DFT results

crystal	space group	case	functional	result	experiment
monoclinic Ag2SnSe3	Cc, #9	-	r2SCAN+rVV10	average volume per atom 25.8 Å^3/atom	-
tetragonal TiIr3Al2	P4/mmm, #123	(102) slab	r2SCAN	E_surf 2.47 J/m²	-
MgCr2O4	Fd-3m	-	HSE06	calculated band gap 4.75 eV	MgCr2O4 (Fd-3m): optical gap 1.95 eV (nanostructure, diffuse reflectance)
monoclinic Hg2CdTe3	Cc, #9	(110) slab	r2SCAN+rVV10	E_surf 0.37 J/m²	-